Computed values

[HSE06@PBE] monoclinic AlAs2Ga2Sb (space group C2, No. 5): theoretical band gap = 1.2 eV
[rev-vdW-DF2] trigonal AlGe2S5Sb (space group P3m1, No. 156), two-dimensional structure, layer count 1: theoretical band gap = 0.7 eV
[HSE06@PBE] PbCl2-type BaCl2 (010), thickness t = 7.0 Å: theoretical band gap = 6.4 eV
[PBEsol] tetragonal NbRu5Ti4 (101) (space group P4/m, No. 83), thickness t = 5.6 Å: theoretical band gap = 0.0 eV
[HSEsol] 4H-CSi (space group P63mc, No. 186): theoretical band gap = 3.1 eV [observed: band gap 3.23 eV (4H, 300 K)]
[HSE06] phenacite-type Ge3N4 (0001), thickness t = 7.8 Å: theoretical band gap = 1.8 eV
[PBEsol] tetragonal AgLaSb2 (100) (space group P4/nmm, No. 129), thickness t = 4.4 Å: theoretical band gap = 0.0 eV [observed: bulk AgLaSb2 (P4/nmm): band gap 0 eV (a metal, no gap)]
[HSE06@PBE] trigonal MoSeTe (space group P-3m1, No. 164), two-dimensional structure, 2-layer: theoretical band gap = 1.0 eV
[PW91] hexagonal STi (11-20) (space group P-6m2, No. 187), thickness t = 6.4 Å: theoretical band gap = 0.0 eV
[LAK] AgPdZn2 (space group P2/m): theoretical band gap = 0.0 eV
[HSE06@PBE] Ga2AsP (space group Cm): theoretical band gap = 1.8 eV [observed: Ga2AsP (alloy, F-43m): band gap 2.0 eV (300 K)]
[HSE06@PBE] SnS2 (space group I-42d), (110) surface, 7.8 Å film: theoretical band gap = 2.7 eV [observed: bulk SnS2 (hexagonal, P-3m1): band gap 2.3 eV]
[PBEsol] trigonal SeSn3Te2 (10-10) (space group P-3m1, No. 164), thickness t = 15.1 Å (remark: doubtful: the gap is so narrow that the bands may be crossed or inverted): theoretical band gap = 0.1 eV
[HSE06] triclinic B6Ba3Ge2O16 (space group P-1, No. 2): theoretical band gap = 6.2 eV
[HSE06@PBE] orthorhombic O4SiSn (010) (space group Cmmm, No. 65), thickness t = 9.7 Å: theoretical band gap = 3.0 eV
[PBE] RbScO2 (space group R-3m), (11-20) surface, 6.4 Å film: theoretical band gap = 2.6 eV